DFT results

When GeNi2O4 (Fd-3m) is measured, the ordered moment is 2.2 μB (cubic, for Ni, 4.2 K).
Q: What does PBEsol give for spinel GeNi2O4?
A: The maximum site-projected spin moment is 1.571 Bohr magnetons.

Q: What does SevenNet-0 (machine-learned potential) give for CuLi3F6 (space group Pna21)?
A: The V/N is 10.4 Å³/atom.

Q: What does PBEsol give for InAu (space group Pm-3m) (remark: doubtful: it includes the strain energy of another functional's geometry)?
A: The structural energy difference relative to the P4/mmm form is -4.91 meV/atom.

Task: estimate the PBEsol result for CaTaNbO6 (space group F-43m).
Answer: lattice constant a 7.846 Å, ρ 5.637 g/cc and average nearest-neighbor distance 2.051 Å

Task: estimate the PBE result for ZrHfH4 (space group C2/m).
Answer: heat of formation -0.53 eV/atom

Q: What does SevenNet-l3i5 (machine-learned potential) give for MoWO6 (space group I4/mmm)?
A: The lowest zone-center optical phonon frequency (negative if imaginary) is -228.8 cm-1.

Task: estimate the LDA result for MoWTe4 (space group P-6m2) (biaxial ε∥ = -0.75%, (0001) plane).
Answer: theoretical minimum direct band gap 0.973 eV

Task: estimate the PBEsol result for MgZnO2 (space group P3m1) (P3m1 order with 38% unlike pairs).
Answer: relative energy vs. the P3m1 ordering with 25% heteroatomic pairs -2.197 meV/atom

Q: What does RPBE give for PbSi6C7 (space group R3m) (-1% biaxial strain in the (0001) plane)?
A: The electronic density of states near the Fermi level (within about 0.4 eV) is 0.036 states/eV per atom.

In the lab, SnS (Fm-3m) shows a volume of 24.39 Å³/atom (diffraction).
Task: estimate the PET-OMAD-S (machine-learned potential) result for rock-salt SnS (space group Fm-3m).
Answer: V/N 23.6 Å³/atom

Task: estimate the rigid-ion Morse (force field) result for TiZrBa2O6 (space group P4/mmm) (under uniaxial strain of -1% in the [001] direction).
Answer: E_strain 1.128 meV/atom and tension-positive uniaxial stress -2.664 GPa

Q: What does LDA give for PtSn3S8 (space group P-3m1)?
A: The heat of formation is -0.57 eV/atom.

Task: estimate the PBE result for SnFeLiO4 (space group I-4m2) (remark: doubtful).
Answer: electron effective mass 6.63 mₑ

Measurements on ZrGeO4 (I41/a) at ambient pressure find a volume of 10.41 Å³/atom (diffraction).
Q: What does rigid-ion Morse (force field) give for ZrGeO4 (space group P-4m2) (at 6 GPa)?
A: The V/N is 10.3 Å³/atom.

Q: What does SevenNet-0 (machine-learned potential) give for CoFeF4 (space group Cmmm)?
A: The bulk modulus K is 96 GPa.

Q: What does PBE give for ZrHf3S8 (space group P-4m2) (P = 12 GPa)?
A: The lattice constant a is 4.261 Å, the unit-cell edge length c is 12.28 Å, the ρ is 6.578 g/cc, the average nearest-neighbor distance is 2.489 Å and the S-site bond length averaged over the 10 nearest neighbours is 2.889 Å.

Task: estimate the r²SCAN result for hexagonal WSi2 (space group P6222) (-1% biaxial strain in the (11-20) plane).
Answer: E_strain 4.739 meV/atom and average in-plane normal stress (+ tensile, − compressive) -5.738 GPa

Q: What does PBEsol give for HfWO5 (space group I4mm)?
A: The theoretical electronic band gap is 1.53 eV.

Task: estimate the BLYP result for a 2D form of FeCd2O6 (remark: doubtful: the run may have ended in a false, metastable or unconverged electronic or spin state).
Answer: magnetization M 0.27 Bohr magnetons per atom

Q: What does PBE+D3(BJ) give for VReS2Se2 (space group P-6m2)?
A: The heat of formation is -0.60 eV/atom.

Task: estimate the PBE+D3(BJ) result for VMoS2Se2 (space group P-6m2) (+2.4% biaxial strain in the (0001) plane).
Answer: εzz (z normal to the (0001) plane) -0.892 %

Q: What does HSE06@PBE give for β-K2CO3 (space group C2/c)?
A: The theoretical minimum direct band gap is 5.874 eV.

Q: What does HSE06 give for Li4Co3OF8 (space group Cm)?
A: The theoretical electronic band gap is 3.83 eV.

Task: estimate the PBEsol result for GeSi9C2 (space group Cm) (biaxial ε∥ = +1.5%, (010) plane).
Answer: theoretical electronic band gap 0.00 eV